tetragonal ordered PbS$_{0.5}$Se$_{0.5}$ (P4/mmm, #123), at 2 GPa by r²SCAN -> (V − V$_{0}$)/V$_{0}$ -3.367 %
cubic F6 K2 Mn1 (Fm-3m, #225) by rVV10+U -> magnetic moment 0.33 μB per atom
α-Ti (P63/mmc), +1.5% uniaxial strain along [1-100] by PBE (remark: doubtful) -> average v$_{F}$ 2.521 10⁵ m/s
gamma-Si$_{3}$N$_{4}$ (Fd-3m, #227), +1.6% biaxial strain in the (110) plane by r²SCAN -> computed min. direct gap 3.688 eV [measured: unstrained Si3N4 (cubic spinel, Fd-3m): band gap 4.8 eV (powder, soft X-ray absorption and emission spectroscopy)]